First-principles data

Calculations on monoclinic TlY$_{16}$Ni$_{14}$PaO$_{56}$ (space group C2/m, No. 12) with r2SCAN+U yield a mean atomic volume of 11 Å^3/atom. Calculations on monoclinic Cd$_2$Al$_2$O$_5$ (space group Cc, No. 9) with DFT-r2SCAN yield a mean atomic volume of 11 Å^3/atom. Calculations on tetragonal Mg$_{26}$O$_{25}$ (space group P4/mmm, No. 123) with DFT-r2SCAN yield a mean atomic volume of 10 Å^3/atom. With DFT-r2SCAN, we obtain for orthorhombic Sc$_2$ZrWReOs$_3$ (space group Pmm2, No. 25) a mean atomic volume of 16 Å^3/atom. Calculations on La3CuS5 (space group Pnma) with DFT-r2SCAN yield a mean atomic volume of 23 Å^3/atom. With DFT-r2SCAN, we obtain for tetragonal Hf$_2$ZrSi$_2$ (space group P4/mbm, No. 127) a mean atomic volume of 18 Å^3/atom. Calculations on monoclinic CoPdSn$_2$Te$_2$ (space group P2$_1$/c, No. 14) with DFT (LDA) yield a mean atomic volume of 21 Å^3/atom. With DFT-r2SCAN, we obtain for tetragonal Ta$_7$C$_6$ (space group I4/mmm, No. 139) a mean atomic volume of 12 Å^3/atom. Calculations on orthorhombic LiCa$_2$YS$_4$ (space group Cmmm, No. 65) with DFT-r2SCAN yield a mean atomic volume of 22 Å^3/atom. With DFT-r2SCAN, we obtain for orthorhombic Ba$_2$SmGaS$_5$ (space group Ima2, No. 46) a mean atomic volume of 25 Å^3/atom. Calculations on hexagonal CsLi$_3$Ba$_4$As$_3$ (space group P-6m2, No. 187) with r2SCAN+rVV10 yield a mean atomic volume of 36 Å^3/atom. With DFT-r2SCAN, we obtain for alpha-aluminium trifluoride a mean atomic volume of 11 Å^3/atom. As measured, it has a volume of 10.92 Å³/atom (diffraction). With DFT-r2SCAN, we obtain for ZnSiAs2 (space group Pna21) a mean atomic volume of 21 Å^3/atom. With DFT-r2SCAN, we obtain for wurtzite cadmium monoxide (space group P6$_3$mc, No. 186) a mean atomic volume of 16 Å^3/atom. When CdO (Fm-3m) is measured, the volume is 12.95 Å³/atom (diffraction). Calculations on rhombohedral LiMoO$_3$ (space group R3c, No. 161) with DFT-r2SCAN yield a mean atomic volume of 10 Å^3/atom. Calculations on Cd2CoTeO6 (space group P21/c) with DFT-r2SCAN yield a mean atomic volume of 12 Å^3/atom. With r2SCANh, we obtain for hexagonal Ge$_2$MoN$_4$ (space group P6$_3$/mmc, No. 194) a mean atomic volume of 11 Å^3/atom. Calculations on orthorhombic AcNi$_2$As$_2$ (space group Imm2, No. 44) with DFT-r2SCAN yield a mean atomic volume of 19 Å^3/atom.